First-principles data

weberite-type La3NbO7 [Pnma], +2.4% isotropic strain within the (100) plane by r2SCAN => a-axis lattice constant 7.632 Å, cell length b 11.44 Å, c-axis length 7.869 Å, D_calc 6.010 g/cm3, nearest-neighbor distance averaged over all atoms 2.180 Å, shortest O–X distance (X in the first shell) 1.929 Å [observed: La3NbO7 (Pnma): a = 7.747, b = 11.149, c = 7.611 Å (diffraction, on the paper's own axes)]
MgSn3O4 [I4mm] by rVV10 => heat of formation -1.7 eV per atom
LiLuNiPb [F-43m], +1.5% isotropic strain within the (001) plane by rev-vdW-DF2 => calculated Eg^dir 0.735 eV
HfZrN2 [C2/m] by PBEsol => heat of formation -2.0 eV per atom
RbCoO6Br [P312] by PBEsol+DMFT => max. long-lived d moment (PM state) 0.936 μ_B, largest unscreened (instantaneous) d-shell local moment 1.541 μ_B
FeNi [Pmma] by LDA => atomic volume 10 A^3/atom [observed: FeNi (P4/mmm): volume 11.49 Å³/atom (diffraction)]
CoPt6In [P4/mmm] by optB88-vdW+SOC (remark: not the ground state) => density of electronic states g(E) within roughly 0.2 eV on either side of the Fermi level 1.079 states/eV per atom, highest spin magnetic moment among all atomic sites 1.900 μ_B, maximum on-site orbital magnetic moment (absolute value) 0.052 μ_B
SrCaO2 [R-3m], -1% isotropic strain within the (0001) plane by r2SCANh => calculated band-gap energy 4.7 eV
Mn2Pt5Co [P3m1], +3% biaxial strain parallel to (0001), zero out-of-plane strain by PBEsol => density of electronic states g(E) within roughly 0.2 eV on either side of the Fermi level 1.147 states/eV per atom, spin polarization near EF 9.37 %, highest spin magnetic moment among all atomic sites 3.724 μ_B, average in-plane normal stress (+ tensile, − compressive) 12.20 GPa
caesium hexafluoronickelate(IV) [Fm-3m] by PBEsol (remark: without LO-TO splitting) => ω_max(Γ) 625 cm^-1
Mn3FePd2 [P4/mmm] by PBEsol => density of electronic states g(E) within roughly 0.2 eV on either side of the Fermi level 0.780 states/eV per atom, spin polarization near EF 18.90 %, highest spin magnetic moment among all atomic sites 3.765 μ_B, MAE per atom (> 0 for easy axis) 0.030 meV atom⁻¹, uniaxial magnetocrystalline anisotropy constant Ku (positive for easy axis) 0.370 MJ/m³, orbital magnetic moment of the most magnetic element 0.014 μ_B
lithium hydride [P63/mmc] by PBEsol => frequency of the lowest Γ-point optical mode (negative values denote imaginary frequencies) 341.5 cm^-1